Calculated properties

Ru2LaAsP (space group I4mm) by SCAN -> volume 18 Å3/atom
1T-SnSe2 (space group P-3m1), +1% uniaxial strain along [0001] by rev-vdW-DF2 -> volume 26 Å3/atom; vs expt.: unstrained SnSe2 (P-3m1): volume = 25.73 Å³/atom (diffraction)
MoTi2TaP4 (space group Pmm2) by PET-OMat-S (machine-learned potential) -> volume 15 Å3/atom
AuScY (space group I4mm) by AM05 -> volume 23 Å3/atom
ZnTi4 (space group I4/mmm) by HSE06 hybrid DFT (remark: doubtful: it relaxed to a cell whose proportions differ from the given one's by over 8%) -> volume 17 Å3/atom
inverse perovskite SnSr3O, +0.8% uniaxial deformation along [001] by HSE06 hybrid DFT -> volume 27 Å3/atom
Ag6As2O6SeS (space group R3) by GGA-PBEsol -> volume 17 Å3/atom
TiHf2Se3Te3 (space group P3m1), +1.5% uniaxial deformation along [11-20] by HSE06+D3(BJ) -> volume 25 Å3/atom
In2AuLaSi (space group Imm2) by HSE06 hybrid DFT -> volume 23 Å3/atom
Zn2CdBeTe4 (space group Cm) by HSE06 hybrid DFT -> volume 29 Å3/atom
LaAlTa2O8 (space group P2/m) by HSE06 hybrid DFT -> volume 12 Å3/atom
RuTi2Si2 (space group Immm) by PET-OMat-S (machine-learned potential) -> volume 15 Å3/atom
CoPt2Ni (space group P4/mmm) by HSE06 hybrid DFT -> volume 14 Å3/atom
HgZnCuBS4 (space group I-4) by BEEF-vdW -> volume 19 Å3/atom
PdSe2I6 (space group P-1), at 4 GPa by vdW-DF3-opt1 -> volume 30 Å3/atom
CaBeF4 (space group I41/a) by r2SCAN meta-GGA -> volume 11 Å3/atom
ordered InP0.25As0.25Sb0.5 (space group I-42m) by MACE-MPA-0 (machine-learned potential) -> volume 32 Å3/atom
SnAl2Ag3Sr6 (space group C2) by rMS-RPBEl (remark: doubtful: it relaxed to a cell whose proportions differ from the given one's by over 8%) -> volume 35 Å3/atom
Ta2LuK3O8 (space group P-3m1) by SevenNet-0 (machine-learned potential) -> volume 18 Å3/atom
BeZn3S4 (space group P-43m) by PBEsol+D3(BJ) -> volume 17 Å3/atom
Mg4NaSb3 (space group R-3m) by PET-MAD-S 1.6+D3(BJ) (machine-learned potential) -> volume 27 Å3/atom
α-MoB, ε_biax = +1.6% in the (100) plane by DFT-LDA -> volume 10 Å3/atom; vs expt.: unstrained MoB (I41/amd): volume = 10.23 Å³/atom (diffraction)
BiZr2Sb (space group R3m), -2.25% uniaxial deformation along [0001] by r2SCAN meta-GGA -> volume 26 Å3/atom
BeHgMgS3 (space group Imm2), ε_biax = -4.5% in the (001) plane by DFT-LDA -> volume 19 Å3/atom
Cu4Ti (space group I4/m) by AM05 -> volume 12 Å3/atom
Pd4Se (space group P-421c), +3.6% uniaxial strain along [001] by AM05 -> volume 15 Å3/atom
Cd2SnK2Te4 (space group C2/m) by r2SCAN+SOC -> volume 35 Å3/atom
Ta2Pb4O9 (space group P6_3/m) by r2SCAN+rVV10 -> volume 16 Å3/atom
MgHfN2 (space group R-3m) by r2SCAN meta-GGA -> volume 11 Å3/atom
MgHg5S5Se (space group Cm) by DFT-LDA -> volume 25 Å3/atom
HfFeGa5 (space group P4/mmm) by GGA-PBEsol -> volume 16 Å3/atom
SnPb7Se8 (space group Fm-3m) by BEEF-vdW -> volume 31 Å3/atom